According to GGA-PBEsol, CO₂ (carbon dioxide) in No. 62 has a computed E_g^dir of 6.861 eV.
According to HSE, Al₄In₂As₅P in No. 156 (on the lattice of Ga2Al4As5P) has a computed E_g^dir of 1.998 eV.
According to PET-OMat-S (machine-learned potential), AlHf₄C₂As in No. 187 has a formation energy from the elements of -0.86 eV per atom.
At the r²SCAN level, Gd₄Rb₃CsS₈ in No. 166 (remark: without LO-TO splitting) shows a maximum zone-center phonon frequency (no LO-TO splitting) of 277 1/cm.
According to PET-OMat-S (machine-learned potential), Pt₃Fe in No. 139 (+0.75% biaxial strain in the (001) plane) has a cell volume per atom of 15.0 Å3/atom. When unstrained Pt3Fe (Pm-3m) is measured, the volume is 14.42 Å³/atom (diffraction).
At the r2SCAN+rVV10 level, C₁₈H₁₂N₄ in No. 2 (at 0.5 GPa) shows a conduction-band effective mass of 1.09 mₑ.
According to mBEEF, Cu₂Co in No. 164 (-1.5% biaxial strain in the (0001) plane) has a DOS within ~0.2 eV of E_F of 0.520 states/eV per atom, an average Fermi velocity of 5.480 10⁵ m/s, a spin polarization near the Fermi level of -47.46 % and a highest spin moment of any atom of 1.825 μB.
According to HSE, HgCu₂GeTe₄ in No. 40 has a computed band-gap energy of 0.00 eV.
At the HSE level, Nb₂BaAg₂O₇ in No. 139 (remark: doubtful: it includes the strain energy of another functional's geometry) shows a formation energy from the elements of -2.22 eV per atom.
At the r²SCAN level, BiAl₂Rb₂AsH₂ in No. 6 (-0.8% uniaxial strain along [010]) (remark: doubtful) shows a directional harmonic mean hole mass ⟨1/m_h*⟩⁻¹ of 0.282 mₑ.
At the SG4 level, PF3 in Ama2 (at 4 GPa) (remark: doubtful) shows a directional harmonic mean hole mass ⟨1/m_h*⟩⁻¹ of 5.726 mₑ.
According to HSE06+D3(BJ), 6R-tantalum(IV) selenide has a cell volume per atom of 20.2 Å3/atom. In experiments on TaSe2 (P63/mmc), the volume is 21.67 Å³/atom (diffraction).
At the HSE06+D3(BJ) level, C₁₈H₁₄O₂Se₂ in No. 2 (-0.75% biaxial strain in the (010) plane) (remark: doubtful) shows a conduction-band effective mass of 1.10 mₑ.
According to rVV10, ZnIr₄Co in No. 123 has a longitudinal wave velocity of the polycrystalline aggregate of 4.832 km/s, a speed of sound (shear waves, polycrystal) of 2.670 km/s and a Debye temperature from elastic constants of 365.7 K.
According to GGA-PBEsol, RuMn₄Hf₅ in No. 123 has a magnetization M of 0.25 Bohr magnetons per atom.
According to rVV10, C₆H₁₂S₂ in No. 2 (remark: doubtful) has a conduction-band effective mass of 5.06 mₑ.
According to LDA, NiMn₃Y₂Si₄ in No. 115 has a DOS within ~0.2 eV of E_F of 0.642 states/eV per atom and a highest spin moment of any atom of 1.871 μB.
According to CAM-B3LYP, Föppl-structure dilithium peroxide has a computed band-gap energy of 8.04 eV. Experimentally, LiO (P63/mmc) has an optical gap of 3.0 eV (powder, 295 K, UV/Vis diffuse reflectance).
According to HSE, Al₂TaHf₃C₂ in No. 156 has a computed band-gap energy of 0.00 eV.
According to evGW@r2SCAN, Pb₄CdS₅ in No. 139 (-1% uniaxial strain along [100]) has a computed band-gap energy of 1.25 eV.
At the GGA-PBEsol level, TiSSe in No. 24 (+1% uniaxial strain along [010]) shows a conduction-band effective mass of 1.35 mₑ.
At the HSE level, WAl₂O₆ in No. 162 shows a cell volume per atom of 9.3 Å3/atom.
At the r2SCAN+rVV10 level, W₄S₆TeSe in No. 6 shows a computed E_g^dir of 1.236 eV.
According to rev-vdW-DF2, CuSiS2Se in C2/m has a DOS within ~0.2 eV of E_F of 0.588 states/eV per atom.